First-principles data

* K₄CrPtF₁₂ (R3̄m), (0001) biaxial strain, ε = +1%: HSEsol net magnetization 0.11 μ_B/atom
* bcc Fe, +0.75% uniaxial strain parallel to [110]: SCAN net magnetization 2.54 μ_B/atom; vs observed: unstrained Fe (bcc, Im-3m): saturation moment per atom = 2.2 μB (0 K)
* CoAuAg₂ (Pmm2), fixed IrAuAg₂ cell: DFT-LDA net magnetization 0.44 μ_B/atom
* Sr₅Co₂RuO₁₀ (I4/mmm): r²SCAN net magnetization 0.17 μ_B/atom
* Ni3Pd (Fm-3m): r2SCAN+rVV10 net magnetization 0.61 μ_B/atom; vs observed: Ni0.75Pd0.25 (alloy, Fm-3m): saturation moment per atom = 0.59 μB
* MnAl2TiO6 (R3): GGA-PBEsol net magnetization 0.50 μ_B/atom
* Nb₃FeCo₃B₇ (Cmcm): GGA-PBE net magnetization 0.00 μ_B/atom
* YMn3Hf3Ge6 (P6mm): AM05 net magnetization 0.42 μ_B/atom
* gamma′-Fe4C (Pm-3m): LDA (VWN) net magnetization 1.58 μ_B/atom
* BaCo₂Si₂ (P2₁/c): GGA-PBE net magnetization 0.00 μ_B/atom
* orthorhombic perovskite TiFeO₃, (100) biaxial strain, ε = +2%: revPBE (remark: not the ground state) net magnetization 0.80 μ_B/atom
* LaAgV2O6 (P4/mmm), at 8 GPa: SCAN net magnetization 0.20 μ_B/atom
* Li₂IrO₃ (C2/m), +1% uniaxial strain parallel to [001]: vdW-DF-cx net magnetization 0.17 μ_B/atom
* VTe₂, freestanding sheet, in-plane εxx = εyy = +3%: DFT-LDA net magnetization 0.11 μ_B/atom
* Ni₂PCl (P3m1): r²SCAN net magnetization 0.21 μ_B/atom
* LuFeCrO₄ (R3m): GGA-PBE net magnetization 1.07 μ_B/atom